| Crystal | Symmetry | Functional | Result | lab value |
|---|---|---|---|---|
| H\|Ge1Si1\|Cl at −2.5% strain with 20×10¹² holes per cm² | - | Quantum ESPRESSO (PBE, charged gate) | bandgap Stark shift 41 meV; capacitance equivalent thickness 1.67 nm | - |
| zinc-doped GaSb with a dopant concentration of 10^19.3 cm⁻³, annealed at 450 °C after growth at 600 °C, an anion share of 0.7 and a hydrogen partial pressure of 10^−1 bar | - | VASP (PBEsol) | common logarithm of the number of holes per cubic centimeter 19.42; log10 of the compensating charge density in e/cm³ 13.87; supersaturation Δμ -0.696 eV | - |
| monoclinic LuCCl | C2/m, No. 12 | r2SCAN+rVV10 | cell volume per atom 18.3 Å3/atom | - |
| cubic BN:Be (N_Be = 10^18.75 cm⁻³, T_growth = 1700 °C, anion share = 1) | - | HSE06 (33% exact exchange in cubic BN) defect energies in mass action | common logarithm of the number of holes per cubic centimeter 17.45; log10 of the compensating charge density in e/cm³ 13.68; supersaturation Δμ 0.0643 eV | - |
| type-A epitaxial NiSi2 on 3 × 10²⁰ cm⁻³ doped Si with 1/3 aluminum occupancy in plane 1 | - | DFT-PBEsol | interfacial work of separation 2.32 J m⁻² | - |
| (111)-oriented germanium strained by +0.5% and fully capped with CH3 and SiH3 groups in a 2:1 ratio | - | DFT-PBEsol | grafting energy E_graft 0.265 eV per site | - |
| tetragonal cesium palladium iodide (Cs2PdI4) | P4/mmm, No. 123 | r2SCAN+rVV10 | cell volume per atom 49.0 Å3/atom | - |
| rhombohedral intermetallic Gd3Ni2 | R-3, No. 148 | DFT-r2SCAN | cell volume per atom 22.9 Å3/atom | Gd3Ni2 (C2/m): volume 23.18 Å³/atom (293 K, diffraction) |